Simulation summary

crystal & symmetry & theory & computed band-gap energy [eV] & measured \\
\hline
Ag1 F3 Pb1 & R3c & DFT-r2SCAN & 3.39 & - \\
O3 Rb2 Te1 & C2/m & DFT-HSE06 & 4.76 & - \\
demicheleite-(I) (BiSI) & - & DFT-HSE06 & 2.51 & band gap = 1.63 eV (band-edge photoluminescence peak at room temperature) \\
KHgBrCl & I4/mmm & DFT-HSE06 & 1.04 & - \\
stibnite (Sb$_{2}$S$_{3}$) & - & DFT-HSE06 & 1.69 & band gap = 1.7 eV (orthorhombic stibnite, single crystal, optical absorption) \\
Ti4AlSiC2 & P-6m2 & DFT-r2SCAN & 0.00 & - \\
Mn1 Os1 & P4/mmm & DFT-PBEsol & 0.00 & - \\
Ca2 Rh1 Sr1 & Pnma & DFT-r2SCAN & 0.00 & - \\
As1 Br1 Te2 Zn4 & I-4 & DFT-HSE06 & 2.23 & - \\
Cd2 In1 S4 Y1 & P-3m1 & DFT-HSE06 & 1.78 & - \\
TiGeO4 & Cmmm & GW (G₀W₀@r2SCAN) & 3.19 & - \\
Be1 Ge2 Ta2 & P4/mbm & DFT-PBEsol & 0.00 & - \\